In the lab, unstrained C (diamond, Fd-3m) shows a smallest direct gap of 7.3 eV (298 K). According to PBE+D4, cubic diamond (C) (-1% biaxial strain parallel to (001)) has a computed direct gap Eg,dir of 5.550 eV.
According to DFT (r2SCAN), CoFe in R-3m (remark: doubtful: it includes the strain energy of another functional's geometry) has a formation energy per atom of 0.02 eV/atom.
According to DFT-PBE, SrCeCuO4 in I4mm (remark: doubtful) has a N(E) within ~0.2 eV of EF of 0.532 states/eV per atom.
According to DFT-PBE, Pb2RuTaO6 in P4/mmm, No. 123 has an atomic volume of 13.2 Å^3/atom.
According to HSE06@PBE, LiZnPO4 in I-4, No. 82 (uniaxially strained by -2% along [001]) has a computed direct gap Eg,dir of 7.162 eV.
At the DFT-PBE level, CsCrP2Se7 in C2, No. 5 (uniaxially strained by -0.5% along [100]) shows a max. atomic spin moment ms of 2.843 Bohr magnetons, a strain energy of 0.109 meV atom⁻¹ and a uniaxial normal stress (compression negative) of -0.203 GPa.
According to MACE-MPA-0 (machine-learned potential), Li2TaNbO6 in R-3 (-1.5% biaxial strain in the (0001) plane) has an atomic volume of 10.8 Å^3/atom.
At the DFT-PBEsol level, MnFeCo2 in Imm2 (+2.4% biaxial strain in the (001) plane) shows a maximum first-shell bond length around iron of 2.862 angstrom and an out-of-plane strain ε⊥ for the (001) orientation of -1.464 %.
According to HSEsol, La2Cl3I3 in Amm2 (+0.75% uniaxial strain along [100]) has a computed band gap Eg of 2.73 eV.
At the PET-OMat-S (machine-learned potential) level, A15 Ta3Si in Pm-3n, No. 223 (uniaxially strained by -3% along [110]) shows a strain energy of 10.58 meV atom⁻¹ and a uniaxial normal stress (compression negative) of -6.873 GPa.
As measured, W0.5Mo0.5SSe (alloy, P63/mmc) has an optical gap of 1.74 eV (nanostructure, UV-Vis absorbance). According to PBE+D3(BJ), ordered W0.5Mo0.5SSe in P-6m2, No. 187 has a computed band gap Eg of 0.83 eV.
As measured, MnSe2 (P-3m1) has a saturation moment per atom of 1.3 μB (monolayer, film, approximate, MBE-grown on GaSe-seeded GaAs). According to DFT-PBEsol, MnSe2 in Pnma, No. 62 (lattice parameters set to MnS2 values) has a magnetic moment of 0.00 Bohr magnetons per atom.
At the DFT-PBE level, YTaO4 in P-4m2, No. 115 (remark: doubtful) shows a mh* (harmonic average over directions) of 1.356 m0.
At the rigid-ion Morse (force field) level, MgZnO2 in P3m1 shows a relative total energy (Cm phase taken as zero) of 0.91 meV atom⁻¹.
According to SevenNet-l3i5 (machine-learned potential), Pb2GeS3 in P-3m1, No. 164 (+2.4% biaxial strain parallel to (0001)) has a strain energy of 6.866 meV atom⁻¹ and an average in-plane stress (σxx + σyy)/2 (tensile > 0) of 1.849 GPa.
According to PET-OMat-S (machine-learned potential), HfAs in Fm-3m, No. 225 has a longitudinal wave speed cL in a polycrystal of 4.262 km s⁻¹, a vt (polycrystal) of 2.175 km s⁻¹ and a θD^el of 267.8 K.